First-principles data

Compound; Space group; Case; Method; Remark; Result; measured
SrCaZrTiO6; F-43m; -; PBE; -; volume per atom 13.1 Å³/atom; -
B1 rubidium iodide; -; at a pressure of 1.5 GPa; r2SCAN; -; theoretical lowest direct bandgap 4.694 eV; RbI (rocksalt, Fm-3m) at ambient pressure: band gap 6.1 eV
GeSi8C3; #8; -; LAK; doubtful: it includes the strain energy of another functional's geometry; formation enthalpy 0.43 eV/atom; -
B1 cesium fluoride; -; +3% biaxial strain parallel to (001), zero out-of-plane strain; PBEsol+D3; -; "E_strain 8.700 meV atom⁻¹; half-trace of the in-plane stress tensor (compression negative) 1.634 GPa"; -
hexagonal zinc selenide; -; -; PBEsol; -; directional harmonic mean hole mass ⟨1/m_h*⟩⁻¹ 0.258 m_0; ZnSe (zincblende, F-43m): hole mass 0.6 m_e
ordered Mg0.5Zn0.5O; #160; (0001) biaxial strain, ε = -1.6%; HSE06@PBE; -; theoretical E_gap 3.50 eV; Mg0.5Zn0.5O (alloy): band gap 4.5 eV (film, metastable solid solution)
CaAl2HfO6; #123; -; LAK; -; effective mass of electrons 0.63 m_0; -
ordered Zr0.25Ti0.75O2; #21; -; LDA; doubtful: it includes the strain energy of another functional's geometry; formation enthalpy -3.46 eV/atom; -
InGaAlP3; #156; with the lattice vectors of InGaAlAs3; PET-OMat-S (machine-learned potential); -; incompressibility 38 GPa; -
β-LiPb; Pm-3m; -; PBE; -; "elastic constant C44 14.71 GPa; Poisson's ratio (Hill) 0.340; longitudinal wave velocity of the polycrystalline aggregate 2.489 km s⁻¹; v_t (polycrystal) 1.225 km s⁻¹; Debye temperature from elastic wave velocities 144.8 K"; -
PtSn4; #68; (001) biaxial strain, ε = -1.5%; PBEsol; -; "electronic density of states near the Fermi level (within about 0.2 eV) 0.311 states/eV per atom; E_strain 4.138 meV atom⁻¹; half-trace of the in-plane stress tensor (compression negative) -1.944 GPa"; -
PtS2; P-3m1; -; PBE+D3(BJ); -; "lattice parameter a 3.579 Å; c 4.665 Å; mass density 8.316 g/cm³; average distance from each atom to its closest neighbor 2.392 Å"; a = 3.543, c = 5.039 Å (Cd(OH)2 type, 293 K, X-ray powder diffraction), density 7.66 g/cm³ (298 K)